BaYCuSe₃ in Cmcm, No. 63 / PBEsol / calculated E_gap: 0.81 eV
NiAu₄Cu in P4/mmm, No. 123 / PBEsol / incompressibility: 179 GPa
ScSbO₃ in R3m, No. 160 / HLE17 / effective mass of electrons: 0.87 m₀
MoPd₃ in R3̄m, No. 166, +4.5% [11̄00]/[112̄0] shear strain / EAM (force field) / lowest optical-branch frequency at the BZ center (negative for an imaginary mode): 51.24 cm-1
Sr₂Cd₄AlInSi₂ in C2, No. 5 / PET-MAD-S 1.6 (machine-learned potential) / ΔE_f: -0.29 eV atom⁻¹
SrIrSn in P4/nmm / HSE06 / calculated E_gap: 0.00 eV
Rb₂Ag₂ThO₄ in C2/m, No. 12 / PBEsol / orientationally averaged effective hole mass (harmonic average): 1.694 m₀ / modulus of rigidity (Hill average): 19.11 GPa / Young's modulus E in the Hill approximation: 51.25 GPa / Poisson's ratio (Hill): 0.341 / longitudinal sound speed in the polycrystalline material: 3.465 km s⁻¹
CeCuGe in P6₃/mmc, No. 194 / AM05 / electronic density of states near the Fermi level (within about 0.2 eV): 2.764 states/eV per atom / spin polarization near E_F: 72.93 % / max. atomic spin moment m_s: 0.667 Bohr magnetons; vs observed: ordered moment 1.11 μB (for Ce, 1.5 K, neutron powder diffraction)